Simulation summary

Calculations on tetragonal ordered Rb<sub>0.5</sub>K<sub>0.5</sub>AuC<sub>2</sub> (space group P-4m2) with LDA yield an atomic volume of 23.2 Å³/atom.

With BEEF-vdW, we obtain for cubic NiZn<sub>3</sub>Ru<sub>4</sub>P<sub>4</sub> (space group P-43m) an atomic volume of 14.4 Å³/atom.

Calculations on Mg3N2 (space group R-3c) (at 16 GPa) with r2SCAN yield a ΔV/V of -9.951 %.

Calculations on cubic GaPd<sub>2</sub>Zr (space group Fm-3m) with PBEsol yield an atomic volume of 16.2 Å³/atom.

With LDA, we obtain for Sn5ZnS3Se3 (space group R3) (on the lattice of Cd5ZnS3Se3) a DOS within ~0.4 eV of E<sub>F</sub> of 0.338 states/eV per atom.

Calculations on tetragonal InZnHf<sub>2</sub> (space group P4/mmm) with HSE06 yield a DOS within ~0.2 eV of E<sub>F</sub> of 0.733 states/eV per atom and a mean carrier speed at the Fermi energy of 3.420 10⁵ m/s.

Calculations on Zn5STe4 (space group Imm2) with Stillinger-Weber (force field) (remark: without LO-TO splitting) yield a maximum zone-center phonon frequency (no LO-TO splitting) of 411 cm^-1.

With r2SCAN, we obtain for monoclinic ordered Ta<sub>5</sub>Si<sub>0.5</sub>Ge<sub>0.5</sub> (space group C2/m) a formation energy of -0.13 eV/atom.

With OFR2, we obtain for cubic SnNiNb (space group F-43m) a formation energy of -0.21 eV/atom.

With PBEsol, we obtain for hexagonal CdCsSb (space group P6<sub>3</sub>/mmc) a frequency of the lowest Γ-point optical mode (negative values denote imaginary frequencies) of 30.20 cm^-1.

Calculations on cubic InCo<sub>2</sub>Ti (space group Fm-3m) with PBEsol+SOC yield a DOS within ~0.2 eV of E<sub>F</sub> of 0.467 states/eV per atom, a largest on-site spin moment of 0.655 μ_B and a highest atom-resolved orbital moment m<sub>L</sub> in absolute value of 0.025 μ_B.

Calculations on triclinic CuGeF<sub>6</sub> (space group P-1) (-1.5% biaxial strain in the (001) plane, other dimensions held) with HSE06 (remark: without LO-TO splitting) yield a maximum zone-center phonon frequency (no LO-TO splitting) of 675 cm^-1.

Calculations on tetragonal AlN (space group P4<sub>2</sub>/mnm) (+1% biaxial strain in the (110) plane) with PBEsol yield an atomic volume of 11.0 Å³/atom. Experiment gives unstrained AlN (P63mc) a volume of 10.43 Å³/atom (diffraction).

Calculations on tetragonal PtRh<sub>2</sub>Pd (space group I-4m2) with HSE06 yield a DOS within ~0.2 eV of E<sub>F</sub> of 1.106 states/eV per atom and a mean carrier speed at the Fermi energy of 3.980 10⁵ m/s.

With MACE-MPA-0 (machine-learned potential), we obtain for NbO-type WN (-2% biaxial strain in the (001) plane) an atomic volume of 11.5 Å³/atom. Measurements on unstrained WN (P-6m2) find a volume of 10.23 Å³/atom (diffraction).

With PBEsol, we obtain for La6Sb2Bi3As (space group C2) a formation energy of -1.19 eV/atom.